When GeC7 (P-43m) is calculated with GFN1-xTB (tight binding), the mean electron mass is 0.58 m_e.
We ran DFT-PBE on ordered Zr0.5Ti0.5Si0.5Ge0.5 (Pmm2) (remark: doubtful: it includes the strain energy of another functional's geometry) and found that its energy of formation is -0.5 eV/atom.
We ran DFT-PBE on TiVO4 (I-4m2) (remark: doubtful: it includes the strain energy of another functional's geometry) and found that its energy of formation is -2.7 eV/atom.
When ordered Ca3Sn0.5Ge0.5O (P4/mmm) (P4/mmm order with 33% unlike pairs) is calculated with PBE+D3 (remark: doubtful: it includes the strain energy of another functional's geometry), the energy relative to the Fm-3m order is -2.396 meV/atom.
When K2Mn2O3 (P21/c) (-2.25% biaxial strain in the (100) plane, other dimensions held) is calculated with DFT-PBE, the net moment is 1.4 μB/atom.
When Ca3LaVO6 (C2/c) is calculated with PBE+U, the volume is 14 Å³/atom.
In the lab, BiAlO3 (perovskite, R3c) shows a density of 8.201 g/cm³ (from unit-cell volume). When BiAlO3 (I4/mcm) is calculated with DFT (r2SCAN), the density is 8.810 g/cm³, the mean distance to the nearest neighbour is 2.013 Å, the lattice constant a is 5.302 Å, the lattice constant c is 7.617 Å and the mean distance from the Bi site to its 4 nearest neighbours is 2.444 Å.
When V2Co3Cu3 (C2/m) is calculated with PET-OMat-S (machine-learned potential), the energy of formation is 0.0 eV/atom.
We ran DFT (LDA) on Ti2VSnSe8 (P-3m1) (-3.6% biaxial strain in the (0001) plane) and found that its theoretical band gap is 0.0 eV.
We ran PET-MAD-S 1.6 (machine-learned potential) on Cu2CdSnO4 (C2/m) (+2% biaxial strain in the (001) plane) and found that its volume is 14 Å³/atom.
Measurements on unstrained GeO2 (P42/mnm) find an electronic permittivity of 4.1 (in the basal plane). Measurements on unstrained GeO2 (crystalline, 4-coordinated Ge, P3121) find a refractive index of 1.708 (at 589 nm, mean over crystal directions if anisotropic). When alpha-cristobalite GeO2 (P41212) (+1% uniaxial strain along [110], other dimensions held) is calculated with DFT-PBEsol, the lowest optical phonon at the zone centre (negative if imaginary) is 67.77 cm⁻¹, the mean electronic relative permittivity is 2.941 and the long-wavelength refractive index (mean over directions) is 1.715.
We ran DFT-PBE on ordered Hf0.5Ti0.5VO4 (Cmm2) and found that its volume is 11 Å³/atom.
We ran DFT-PBEsol on CrVO4-type PVO4 and found that its net moment is 0.3 μB/atom.
We ran WC on Ga5P2As2Sb (Imm2) (remark: doubtful: it includes the strain energy of another functional's geometry) and found that its energy of formation is -0.3 eV/atom.
When Zr3V2N5 (R-3m) (at 15 GPa) is calculated with MACE-MPA-0 (machine-learned potential), the volume is 10 Å³/atom.
When CoPdNi (P-3m1) is calculated with DFT-PBE, the theoretical band gap is 0.0 eV.
We ran HSE06@PBE on ordered W0.75Mo0.25O3 (Cm) (+1.2% uniaxial strain along [100]) and found that its theoretical band gap is 2.9 eV.
We ran PET-OMat-S (machine-learned potential) on FeCoB2 (P21/m) (-1.2% biaxial strain in the (010) plane) and found that its volume is 8 Å³/atom.
When lithium hexafluorophosphate (LiPF6) (R-3) (+1% biaxial strain in the (0001) plane) is calculated with DFT-PBE, the mean electron mass is 0.84 m_e.
We ran DFT-PBE on LiGaC (P63/mmc) and found that its mean electron mass is 0.27 m_e.
When Re2Cr (P-3m1) is calculated with DFT-PBEsol, the volume is 14 Å³/atom.
When ordered Sn0.25Si0.75C (P-43m) (+0.8% uniaxial strain along [111]) is calculated with DFT-PBE, the hole mass (harmonic mean over directions) is 0.613 m_e, the energy relative to the unstrained cell is 0.970 meV/atom and the uniaxial stress, positive in tension is 3.279 GPa.
We ran HSE06@PBE on Sn2S3Se (P3m1) and found that its theoretical smallest direct gap is 1.918 eV.
We ran DFT-PBE on Ag3Au (Pm-3m) (on the lattice of Ag3In) and found that its density of states within about 0.2 eV of the Fermi level is 0.296 states/eV per atom.